First-principles data

Q: What does PBEsol give for lithium indium fluoride (LiIn₄F₅) in #87?
A: The hole effective mass (harmonic mean over directions) is 0.935 m_e, the modulus of rigidity (Hill average) is 14.31 GPa, the polycrystalline Young's modulus (Hill) is 37.64 GPa, the elastic constant C11 is 53.12 GPa and the elastic constant C12 is 14.82 GPa.

Task: estimate the r2SCAN result for K2ScInO4 in P2/m.
Answer: V/N 14.1 Å3/atom

Task: estimate the PBEsol result for Ta₂NbCN₂ in #8.
Answer: minimum optical phonon frequency ω_min at the Γ point (imaginary modes negative) 154.2 cm^-1, λ 0.307 and electron mean free path at 300 K 6.476 nm

Q: What does optB88-vdW give for CaGaN in P4/nmm?
A: The average DOS within approximately ±0.2 eV of the Fermi level is 0.144 states/eV per atom.

Task: estimate the r2SCAN result for ordered BeSe₀.₄Te₀.₆ in #119.
Answer: hole effective mass (harmonic mean over directions) 0.341 m_e

Q: What does r2SCAN give for EuMnSbF in Pmmn (at 4.5 GPa) (remark: without LO-TO splitting)?
A: The highest-frequency Γ mode without LO–TO splitting is 283 cm^-1.

Q: What does PBEsol give for BaMn₂SbAs in #107 (remark: not the ground state)?
A: The incompressibility is 71 GPa.

Q: What does evGW0@r2SCAN give for HgZn₃SeTe₃ in #160 (same cell size and shape as HgZn₃STe₃)?
A: The computed energy gap is 0.87 eV.

Task: estimate the GFN1-xTB (tight binding) result for ordered In₀.₂₅Ga₀.₇₅N in #160 (applied [1-100]–[11-20] shear of +1.5%).
Answer: minimum optical phonon frequency ω_min at the Γ point (imaginary modes negative) 59.04 cm^-1

Task: estimate the PET-OMat-S (machine-learned potential) result for sodium strontium phosphide (NaSrP) in #166.
Answer: minimum optical phonon frequency ω_min at the Γ point (imaginary modes negative) 78.75 cm^-1, direction-averaged lattice contribution to the thermal conductivity at 300 K 2.243 W/(m K), basal-plane (⊥ c) lattice thermal conductivity at T = 300 K 2.477 W/(m K), c-axis lattice thermal conductivity at 300 K 1.775 W/(m K) and mean phonon thermal conductivity κph at 300 K, excluding phonon-isotope scattering 2.245 W/(m K)

Task: estimate the SevenNet-0 (machine-learned potential) result for Lu₂B₂O₄SeS in #8.
Answer: V/N 18.4 Å3/atom

Task: estimate the PBEsol result for magnesium mercury beryllium sulfide (MgHgBeS₃) in #44 (-4.5% biaxial strain parallel to (001), zero out-of-plane strain).
Answer: strain energy 39.99 meV/atom and mean in-plane normal stress in the tension-positive convention -7.721 GPa

Task: estimate the r2SCAN result for CsYHgBr6 in P312 (at 1 GPa).
Answer: lattice parameter along the a axis 7.328 Å, lattice constant c 7.306 Å, mass density 4.407 g cm⁻³, average distance from each atom to its closest neighbor 2.876 Å, shortest bond length from Y to its first coordination sphere 2.795 Å and longest center-to-vertex distance in the Y coordination polyhedron 2.795 Å

Task: estimate the HSE06 result for hafnium titanium ruthenium nitride (HfTiRuN₃) in #107.
Answer: average DOS within approximately ±0.2 eV of the Fermi level 0.166 states/eV per atom

Q: What does r2SCAN give for ordered Hf₀.₅Zr₀.₅O₂ in #12?
A: The V/N is 14.2 Å3/atom.

Q: What does r2SCAN give for Ge₅Si in #156 (under uniaxial strain of +0.8% in the [0001] direction)?
A: The V/N is 22.4 Å3/atom.

Task: estimate the HSE06 result for Hf₂V₂CN₃ in #123 (remark: doubtful).
Answer: max. atomic spin moment ms 1.549 Bohr magnetons

Q: What does r2SCAN give for Ag₂HgSnS₂Se₂ in #42 (+2.4% biaxial strain parallel to (001), zero out-of-plane strain) (remark: without LO-TO splitting)?
A: The highest-frequency Γ mode without LO–TO splitting is 297 cm^-1.

Task: estimate the SevenNet-l3i5 (machine-learned potential) result for Cs₆OTe₂ in #164.
Answer: ΔEf -1.02 eV/atom

Q: What does HSEsol give for indium(I) selenide in #12 (remark: doubtful: this method may have relaxed the cell to another structure than the given one)?
A: The V/N is 26.9 Å3/atom.

Q: What does r2SCAN give for HgCd₃Se₂Te₂ in #35?
A: The ΔEf is -0.54 eV/atom.

Q: What does PBEsol give for intermetallic Sc₃Rh₂Pt in #123?
A: The resistivity ρ at 300 K is 8.8 micro-ohm cm.

Task: estimate the r2SCAN result for CdZnSeTe in #24.
Answer: ΔEf -0.66 eV/atom

Task: estimate the BEEF-vdW result for ordered Sn₀.₁Ge₀.₃Si₀.₆ in #44 ((100) in-plane biaxial strain of -3%) (remark: doubtful: differences from other cells or methods may come from unequal k-meshes, smearings or other settings).
Answer: minimum optical phonon frequency ω_min at the Γ point (imaginary modes negative) 41.25 cm^-1

Task: estimate the PET-MAD-S 1.6 (machine-learned potential) result for titanium niobium germanide (Ti₂NbGe₆) in #21.
Answer: V/N 15.9 Å3/atom

Task: estimate the M11 result for In₄PBi₂Sb in #115 (remark: doubtful: the run may have ended in a false, metastable or unconverged electronic or spin state).
Answer: computed energy gap 1.51 eV

Task: estimate the LDA result for intermetallic Mg₂Sc₂Cu₃Zn in #115.
Answer: average DOS within approximately ±0.2 eV of the Fermi level 0.613 states/eV per atom

Q: What does PBEsol give for intermetallic LaTi₅Al₄ in #123 (remark: doubtful: the cell is unstable against strain in DFT)?
A: The elastic constant C11 is 47.33 GPa, the elastic constant C12 is 135.7 GPa, the elastic constant C13 is 77.47 GPa, the elastic constant C33 is 126.6 GPa and the elastic constant C44 is 53.04 GPa.

Q: What does LDA give for Al7P3Bi2Sb2 in R3m (remark: doubtful: it includes the strain energy of another functional's geometry)?
A: The ΔEf is -0.22 eV/atom.

Task: estimate the HSE06 result for sodium iron lead oxide (NaFePb₂O₆) in #146.
Answer: computed energy gap 0.98 eV

Task: estimate the vdW-DF2 result for t-selenium ((10-10) in-plane biaxial strain of -0.75%).
Answer: V/N 30.6 Å3/atom
In the lab, unstrained Se (P3221) shows a volume of 27.10 Å³/atom (diffraction).

Q: What does PBEsol give for mercury aluminum gallium selenide (HgAlGaSe₂) in #12?
A: The average nearest-neighbor distance around Ga (CN = 4) is 2.486 Å and the average nearest-neighbor distance around Al (CN = 4) is 2.439 Å.